Pt2MnSe6 (C2/m, no. 12), 2D sheet, 2-layer | rev-vdW-DF2+U | maximum site-projected spin moment: 3.754 Bohr magnetons
OsClBr3 (Cc) | LDA (remark: doubtful: the moment doesn't fit the electron count, so bands are partly filled on this k-mesh) | maximum site-projected spin moment: 1.093 Bohr magnetons
MnZnGa4O8 (F-43m) | WC | maximum site-projected spin moment: 4.277 Bohr magnetons
MnTi4Se8(001) (F-43m, no. 216), 5.2 Å thick | HISS | maximum site-projected spin moment: 4.494 Bohr magnetons
MnK2I5(100) (I4mm, no. 107), 12.5 Å thick | r²SCAN+rVV10 | maximum site-projected spin moment: 4.160 Bohr magnetons
wolframite-type TaScO4 (P2/c, no. 13), H replacing O (next to 2 Sc and 1 Ta), substituted fraction x = 1/16 | PBEsol (remark: doubtful: two programs disagree under PBEsol) | maximum site-projected spin moment: 0.282 Bohr magnetons
NbMo2VSe8 (P-6m2, no. 187), Cl replacing Se (site 4 of 4), substituted fraction x = 1/24 | r²SCAN+D3(BJ) | maximum site-projected spin moment: 1.121 Bohr magnetons
WNiO4 (P2/c, no. 13) | PBEsol+SOC (remark: not the ground state) | maximum site-projected spin moment: 1.527 Bohr magnetons | largest orbital moment magnitude on any atom: 0.158 Bohr magnetons; vs expt.: ordered moment 2.25 μB (single crystal, for Ni, single-crystal neutron diffraction)
HgCdTe2 (I-42d, no. 122), Au replacing Cd, substituted fraction x = 1/8 | PBEsol0 | maximum site-projected spin moment: 0.254 Bohr magnetons
hexagonal In2ZnS4 (P-3m1, no. 164), Pb replacing In (6-fold site), substituted fraction x = 1/12 | r²SCAN+rVV10 | maximum site-projected spin moment: 0.175 Bohr magnetons
AgBa2Si, (11-20)-oriented film, around 9 Å in thickness, indices relative to the ordered structure's axes, outermost Ag exchanged for Cu | r2SCAN | maximum site-projected spin moment: 0.043 Bohr magnetons
CoSnMgF6(11-20) (P312, no. 149), 5.3 Å thick | HISS | maximum site-projected spin moment: 2.674 Bohr magnetons
Sc2S2Se (Immm, no. 71), P replacing Se, substituted fraction x = 1/7 | B1WC (remark: doubtful: differences from other cells or methods may come from unequal k-meshes, smearings or other settings) | maximum site-projected spin moment: 0.324 Bohr magnetons
H2NiSeO5 (C2/c) | MS-B86bl | maximum site-projected spin moment: 1.691 Bohr magnetons | median of the energy distribution of optical transitions: 9.329 eV
Bi2CeLi3(10-10) (P-3m1, no. 164), 12.1 Å thick | PBEsol | maximum site-projected spin moment: 0.993 Bohr magnetons
VSn4S5Se5 (P3m1), neutral Sn vacancy (site 3 of 4), 45-atom cell | r²SCAN+D3(BJ) (remark: doubtful: the cells may differ in a second way, such as a distortion that only some of them made, so their differences needn't come from the stated change) | maximum site-projected spin moment: 1.670 Bohr magnetons
KCrO2 (C2/m), Pt substituting for Cr, 1 in 8 | r²SCAN+SOC | maximum site-projected spin moment: 2.855 Bohr magnetons | largest orbital moment magnitude on any atom: 0.162 Bohr magnetons
MnTlAsI6(11-20) (P312, no. 149), 3.7 Å thick | HSE06 | maximum site-projected spin moment: 4.478 Bohr magnetons
Cr2Mg2O7 (C2/m, no. 12) | HSE06 | maximum site-projected spin moment: 1.225 Bohr magnetons
Co3Fe2Ge (P-3m1, no. 164) | PBEsol | maximum site-projected spin moment: 2.780 Bohr magnetons
V3CaO8(110) (C2/m, no. 12), 4.7 Å thick | r²SCAN+rVV10 | maximum site-projected spin moment: 0.819 Bohr magnetons
ZnCuP2O7 (C2/c, no. 15) | PBEsol | maximum site-projected spin moment: 0.648 Bohr magnetons
ReTl2Cl6(111) (Fm-3m, no. 225), 22.5 Å thick | r2SCAN (remark: not the ground state) | maximum site-projected spin moment: 2.036 Bohr magnetons
A-type Y2O3 (P-3m1), N substituting for O (6-fold site), 1 in 18 | HSE06 (remark: doubtful: differences from other cells or methods may come from unequal k-meshes, smearings or other settings) | maximum site-projected spin moment: 0.823 Bohr magnetons